Computed values

bcc iron (#229) / PBEsol / cell volume per atom: 10.8 Å^3/atom; vs measured: volume = 11.78 Å³/atom (diffraction)
Mn3AgN (#21), Co-for-Mn substitution (site 2 of 2), substituted fraction x = 1/18 / PBEsol (remark: doubtful) / DOS within ~0.4 eV of EF: 0.789 states/eV per atom / spin polarisation in the vicinity of the Fermi level: -4.57 % / total magnetization of the cell: 2.705 μ_B / largest local spin magnetic moment μ_spin: 2.524 μ_B
ScYAlN3 (11-20) surface (#156), film 6.3 angstroms in thickness / PBE / ionization potential: 3.30 eV
Sn3SSeTe (#156), neutral Sn monovacancy (next to 3 S and 3 Se), relative to the pure elements, supercell of 24 atoms / r²SCAN / formation enthalpy: 0.44 eV
MgIn2HfO6 (#164) / r²SCAN / calculated energy gap: 1.94 eV
PtCuAl3 (11-20) surface (#156), film 8.5 angstroms in thickness / LDA / DOS within ~0.2 eV of EF: 0.308 states/eV per atom
ordered Ga0.5Al0.5 (#6) / PBEsol / DOS within ~0.4 eV of EF: 0.366 states/eV per atom
BaHfN2 (11-20) surface (#160), film 9.1 angstroms in thickness / HSE06 / electron affinity (EA): 2.16 eV
Mg2AsI (11-20) surface (#160), film 6.6 angstroms in thickness / GLLB-SC / calculated energy gap: 3.36 eV
CdCl2-type magnesium chloride, Se-for-Cl substitution, +2% equibiaxial strain parallel to (0001), Se doping level 3.12% / PBE+D3(BJ) / a-axis lattice constant: 3.689 angstrom / unit-cell parameter c: 17.32 angstrom / avg. dopant–NN distance (3 neighbors): 2.614 angstrom / change in cell volume per atom: -0.117 %
rutile-type silica (100) surface, film 4.2 angstroms in thickness / PBE / electron affinity (EA): 4.42 eV; vs measured: SiO2 (phase not stated): electron affinity = 0.9 eV
hafnium silicon selenide (100) surface (#129), film 5.4 angstroms in thickness / HSEsol / calculated energy gap: 0.00 eV
Ge2SiN4 (#122), B-for-Si substitution, substituted fraction x = 1/4 / r²SCAN / a-axis lattice constant: 6.685 angstrom / unit-cell parameter c: 6.534 angstrom / avg. dopant–NN distance (4 neighbors): 1.597 angstrom / change in cell volume per atom: -2.394 %
tungsten ditelluride, 2D sheet / PBE / workfunction: 4.34 eV
AlAs (Pa-3), neutral As vacancy, 32-atom cell / PBEsol / calculated HOMO-LUMO energy gap ΔEHL: 0.000 eV
Nb2AsP (Imm2), (010) surface, 6.8 Å film / optB88-vdW / DOS within ~0.2 eV of EF: 0.657 states/eV per atom